Simulation summary

| Compound | Symmetry | Functional | Shear elastic modulus [GPa] | Young's modulus E [GPa] | expt. |
|---|---|---|---|---|---|
| Ca2Re3O12 | C2/c | r2SCAN | 22 | 56 | - |
| W$_3$Os$_2$SiC | Fd$\bar{3}$m | PBEsol | 141 | 374 | - |
| LaYRu$_4$Si$_4$ | Cmmm | r2SCAN | 84 | 212 | - |
| CrTa16Mo7O48 | Cm | r²SCAN+U | 87 | 223 | - |
| 4H-Au | - | r2SCAN | 18 | 52 | Au (Fm-3m): shear modulus 28.5 GPa (polycrystal, hard-drawn); Au (fcc, Fm-3m): Young's modulus 80 GPa (298 K) |
| Sr$_2$Ca$_3$V$_3$O$_{13}$ | P6$_3$/m | r²SCAN+U | 38 | 98 | - |
| Ti4O5 | I4/m | r²SCAN+U | 100 | 253 | - |
| AgZnAuSiTe$_4$ | I$\bar{4}$ | r2SCAN | 19 | 51 | - |
| rhombohedral MgTiGe3O9 | R-3, No. 148 | r2SCAN | 128 | 323 | - |
| WNi10Cu6Al | Pmm2 | r2SCAN | 80 | 213 | - |
| MnInF$_3$ | Pm$\bar{3}$m | r²SCAN+U | 26 | 71 | - |
| Ti$_4$Ni$_3$Pd$_9$ | Amm2 | r2SCAN | 89 | 233 | - |
| FeNiP | Pnma | r2SCAN | 78 | 202 | - |
| La$_2$Ga$_2$I | P6$_3$/mmc | r²SCAN+rVV10 | 37 | 91 | - |
| MgBeF$_4$ | I4$_1$/amd | r2SCAN | 48 | 127 | - |
| K$_2$Li$_3$Ba$_2$Al$_3$As$_6$ | P$\bar{4}$m2 | r²SCAN+rVV10 | 28 | 68 | - |
| Rb$_2$Ge$_2$SiO$_7$ | Cc | r²SCAN+rVV10 | 27 | 70 | - |
| Ca$_5$Ir$_2$ICl | I4/mcm | r2SCAN | 12 | 32 | - |
| Pr$_2$Ni$_{17}$ | P6$_3$/mmc | r2SCAN | 78 | 202 | - |
| CdSnF$_6$ | P4$_2$/n | r²SCAN+rVV10 | 15 | 38 | - |
| Ag$_3$Ga$_4$O$_8$ | R$\bar{3}$m | r2SCAN | 38 | 104 | - |
| KTlIn$_2$Ta$_3$WO$_{12}$ | P$\bar{1}$ | r2SCAN | 94 | 231 | - |
| Ba$_{31}$O$_{30}$(OH)Br | P1 | r2SCAN | 30 | 79 | - |
| L12 ScAl$_3$ | Pm$\bar{3}$m | r2SCAN | 80 | 186 | shear modulus 68 GPa, Young's modulus 166 GPa (295 K) |
| Ba$_{12}$Mg$_2$ZrAs$_8$Se$_4$ | P2 | r²SCAN+rVV10 | 20 | 52 | - |
| Hf$_3$ZrC$_3$N | R3m | r2SCAN | 196 | 467 | - |
| Bi$_2$HgO$_4$ | P2$_1$/c | r²SCAN+rVV10 | 14 | 36 | - |
| Sc2Nb5Ga3Al20 | Amm2 | r2SCAN | 91 | 217 | - |
| TaIr$_3$PtAu | C2/m | r2SCAN | 107 | 285 | - |
| Be$_3$Se$_2$S | Imm2 | r²SCAN+rVV10 | 61 | 149 | - |
| LiInHfZrS$_6$ | C2 | r²SCAN+rVV10 | 25 | 61 | - |
| orthorhombic CaNbO$_3$ | - | r2SCAN | 82 | 214 | - |